Simulation summary

Calculations on Li₅BiO₅ (C2/m, #12) with LDA yield a formation energy of -1.87 eV per atom.

With HLE17, we obtain for gamma-Ni₂SiO₄ (under 20 GPa pressure) a largest spin moment on one atom of 1.587 μB. When Ni2SiO4 (Pnma) at ambient pressure is measured, the ordered moment is 2.03 μB (for Ni, 2 K, neutron powder diffraction).

With MACE-MPA-0 (machine-learned potential), we obtain for simple cubic BaBiO₃ a volume of 17.3 Å³ per atom. When BaBiO3 (C2/m) is measured, the volume is 16.35 Å³/atom (diffraction).

With PBEsol, we obtain for SrCaO2 (P-3m1) (P-3m1 order with 38% unlike pairs) an energy relative to the P-3m1 order with 25% unlike pairs of -0.563 meV/atom.

With PET-OMat-S (machine-learned potential), we obtain for Ti₂Mn₂VFeAl₂ (P4̄m2, #115) a shear modulus (Hill average) of 67.31 GPa, a Young's modulus (Hill average) of 171.2 GPa, an elastic constant C11 of 212.8 GPa, an elastic constant C12 of 61.01 GPa, an elastic constant C13 of 103.5 GPa and an elastic constant C33 of 165.7 GPa.

Calculations on Y₃Ni₃Cd₂N₂ (R3̄m, #166) with MS-B86bl yield a density of states within about 0.4 eV of the Fermi level of 0.485 states/eV per atom.

With r²SCAN+rVV10, we obtain for C20H18 (C2) an electron effective mass of 3.04 electron masses.

With r2SCAN, we obtain for Co₃PtNi₄ (Cm, #8) a density of states within about 0.2 eV of the Fermi level of 0.880 states/eV per atom, a spin polarisation near the Fermi level of -67.52 % and a largest spin moment on one atom of 2.006 μB.

Calculations on Al₂Se₃ (Pna2₁, #33) (uniaxially strained by +0.8% along [100]) with PET-OMAD-S+D3(BJ) (machine-learned potential) yield a volume of 20.7 Å³ per atom. In the lab, unstrained Al2Se3 (Cc) shows a volume of 24.63 Å³/atom (diffraction).

With HSEsol, we obtain for ZnZr₄In₅ (P4/mmm, #123) (lattice fixed to that of MgZr₄In₅) a density of states within about 0.2 eV of the Fermi level of 0.456 states/eV per atom.

Calculations on Fe₆CGe₂ (P6̄2m, #189) with AM05 yield a magnetic moment of 1.33 μB per atom.

With MGGAC, we obtain for SnGeSi7C3 (Cm) (-3% biaxial strain in the (001) plane) a density of states within about 0.4 eV of the Fermi level of 0.139 states/eV per atom.

With ωB97X, we obtain for ZrSnPtS₆ (P3m1, #156) (-0.5% isotropic strain within the (0001) plane) a calculated band gap of 5.83 eV.

Calculations on Ba₅In (P4/mmm, #123) (uniaxially strained by +1% along [100]) with PBEsol yield a volume of 51.4 Å³ per atom.

With HSE06+D3(BJ), we obtain for SiS (Cmc2₁, #36) (uniaxially strained by +1.5% along [100]) an energy relative to the unstrained cell of 2.643 meV/atom and a uniaxial stress, positive in tension of 2.595 GPa.

With r²SCAN+SOC, we obtain for Ti2Ir2Co2ZnGa (P-4m2) a density of states within about 0.2 eV of the Fermi level of 0.338 states/eV per atom, a largest spin moment on one atom of 1.121 μB and a largest orbital moment on one atom, in size of 0.016 μB.

Calculations on In₃Al₂Sb₃As₂ (Cm, #8) with HSE06 yield a calculated smallest direct gap of 0.807 eV.

Calculations on LaTi₇O₁₂ (Im3̄, #204) with r2SCAN yield a density of states within about 0.4 eV of the Fermi level of 0.505 states/eV per atom, a spin polarisation near the Fermi level of 82.02 % and a largest spin moment on one atom of 1.194 μB.

Calculations on 21R-SiC (R3m) (+6.75% shear strain between [1-100] and [11-20]) with HSE06 yield a calculated smallest direct gap of 3.737 eV. As measured, unstrained SiC (cubic, F-43m) has a smallest direct gap of 6.0 eV (300 K).

Calculations on Ge₂SnSSe₂ (C2, #5) (ordered C2 structure with 56% unlike-atom pairs) with r2SCAN yield a calculated band gap of 0.16 eV.

Calculations on Ti4C3O (R-3m) with vdW-DF-C09 (remark: doubtful: it includes the strain energy of another functional's geometry) yield a formation energy of -1.54 eV per atom.

With PBEsol, we obtain for ZrTi2Pt2NiGe3 (P1) (P1 order with 56% unlike pairs) a bulk modulus of 160 GPa.

With r2SCAN, we obtain for Ta₂Hf₅ (C2/m, #12) a density of 14.18 g/cm³, a mean distance to the nearest neighbour of 2.816 Å, a lattice constant a of 10.50 Å, a lattice constant b of 4.894 Å, a lattice constant c of 5.756 Å and a β of the conventional cell of 96.70 °.

With HSE06, we obtain for Zn₂HgS₂Te (I4̄m2, #119) (under 1.5 GPa pressure) an electron effective mass of 0.13 electron masses.

With PBEsol, we obtain for MnCo₂ (Fd3̄m, #227) (remark: without LO-TO splitting) a highest zone-center phonon of 439 cm⁻¹.

With r2SCAN, we obtain for NbV3Rh12 (Im-3m) a volume of 13.8 Å³ per atom.

Calculations on orthorhombic BeSiN₂ with HSE06@PBE yield a calculated band gap of 6.56 eV.

With PET-OMat-S (machine-learned potential), we obtain for Sr₂AgSb (Fm3̄m, #225) (remark: without LO-TO splitting) a highest zone-center phonon of 110 cm⁻¹.

With PBEsol, we obtain for Rb2LaBiSe4 (P2/m) (at 1 GPa) a volume of 31.4 Å³ per atom.

Calculations on Sr₂NiO₂Br₂ (I4/mmm, #139) (alternating spin-up and spin-down (101) planes) with rev-vdW-DF2 yield a density of states within about 0.4 eV of the Fermi level of 0.538 states/eV per atom, a largest spin moment on one atom of 0.400 μB and an energy relative to the ferromagnetic start of 3.90 meV per Ni atom.

Calculations on NbMo (Cmmm, #65) with r2SCAN yield a density of states within about 0.2 eV of the Fermi level of 0.608 states/eV per atom and a mean Fermi velocity of 7.701 10⁵ m/s.

Calculations on Cu₄Zn₃ (I4/mmm, #139) with r2SCAN yield a volume of 12.4 Å³ per atom.